First-principles data

monoclinic NaAs₄O₆Cl (Cm) / HSE06 hybrid DFT / calculated least direct gap: 4.60 eV
orthorhombic YAlS₃ (Pnma) / r2SCAN+rVV10 / volume: 19.0 Å³ per atom
Ba3AlP3 (Cmce) / HSE06 hybrid DFT / calculated least direct gap: 1.36 eV
layered LiRhO₂ (R3̄m) / r2SCAN+rVV10 / volume: 9.3 Å³ per atom
NaBO2 (R-3c) / r2SCAN meta-GGA / calculated band gap: 4.91 eV
tetragonal CsPb₂Br₅ / HISS / calculated band gap by HISS: 4.19 eV / calculated excess of the least direct gap over the band gap by HISS: 0.25 eV; vs experiment: optical gap = 3.4 eV (tetragonal layered, single crystal, UV-vis absorption)
monoclinic CoCuGa (P2/m) / r2SCAN meta-GGA / calculated band gap: 0.00 eV
Na-doped (10^20.3 cm⁻³) SnSe alloyed with 40% SnS and grown at 600 °C with an anion share of 0.9 / HSE (33% exact exchange) defect energies in mass action (remark: in holes, at the solubility limit) / log10 of the doping limit per cm³: 19.96
trigonal Mg₂Zr₃ (P3̄m1) / r2SCAN+rVV10 / formation energy: 0.05 eV per atom
tetragonal Ag₆TlPo₄ (I4/mmm) / r2SCAN meta-GGA / volume: 28.0 Å³ per atom
orthorhombic TlOCl (thallium(III) oxychloride) (Pmmn) / HSE06+D3 / volume: 20.3 Å³ per atom
monoclinic CdBrCl (P2₁/c) / r2SCAN+rVV10 / density: 4.70 g/cm³ / cohesive energy: 2.61 eV/atom
rhombohedral CdHfO₃ (cadmium hafnate) (R3̄) / HSE06 hybrid DFT / calculated least direct gap: 4.75 eV
cubic DyZrGa₆ (Fm3̄m) / BEEF-vdW / volume: 18.8 Å³ per atom
20 µm of 3C-C, doped to 4e15 cm⁻³ / Band-to-band tunnelling model with HSE06 gap and PBE momentum matrix elements (remark: an upper limit) / log10 of the tunnelling current at breakdown: -20 A/cm²
cubic Na₃B₇O₁₂ (I4̄3d) / r2SCAN meta-GGA / formation energy: -2.47 eV per atom